How well do first-principles methods describe cubic perovskite BaZrO3?

Lattice thermal conductivity at 300 K. Calculations give 36.3 W/(m K) with Slack's formula on r²SCAN's elastic constants. Experiment gives 7.5 W/(m K) (thermal conductivity, 300 K).

Young's modulus. Calculations give 253 GPa with HSE06, 242 GPa with rev-vdW-DF2, 251 GPa with SCAN, 217.4 GPa with BLYP, 260 GPa with LDA, 250 GPa with r2SCAN, 243 GPa with revTPSS, 254 GPa with PBE0, 238 GPa with PBE+D3, 230.6 GPa with PBE, 179.6 GPa with CHGNet 0.3.0 (machine-learned potential), 219 GPa with revPBE, 253 GPa with r²SCAN+D4 and 262.3 GPa with rigid-ion Morse (force field). In the lab it is 243 GPa and 240.5 GPa (polycrystal, 96% dense, 298 K).

Direct gap. Calculations give 5.30 eV with B3LYP, 3.35 eV with PBEsol, 3.96 eV with r2SCAN, 4.95 eV with GW (G0W0 from PBEsol), 4.98 eV with HSE06, 6.30 eV with GLLB-SC, 5.73 eV with HISS+SOC, 5.47 eV with GW (G0W0 from r²SCAN), 3.43 eV with PBE+D3, 5.46 eV with GW (G0W0 from HSE06), 3.53 eV with TPSS, 5.72 eV with PBE0, 5.89 eV with G0W0 from HSE06, on the r²SCAN structure and 5.30 eV with G0W0 from PBE, on the r²SCAN structure. Experiment gives 4.89 eV (smallest direct gap, cubic perovskite, UV-visible transmittance), 5.3 eV (smallest direct gap, cubic perovskite, Gamma-Gamma) and 4.86 eV (smallest direct gap, cubic perovskite, UV-visible transmittance).

Debye temperature. Calculations give 537.1 K with PET-MAD-S 1.6 (machine-learned potential), 534.6 K with optB88-vdW, 544.5 K with HSE06, 541.4 K with WC, 503.6 K with MACE-MPA-0 (machine-learned potential), 513 K with MACE-MPA-0+D3(BJ) (machine-learned potential), 511.8 K with SevenNet-l3i5 (machine-learned potential), 522.3 K with PBE, 454.9 K with CHGNet 0.3.0 (machine-learned potential), 509.3 K with BLYP, 542.6 K with r2SCAN, 533.9 K with PBEsol+U, 534.7 K with PBEsol and 549 K with LDA. In the lab it is 544 K (from elastic constants, ultrasonic pulse echo).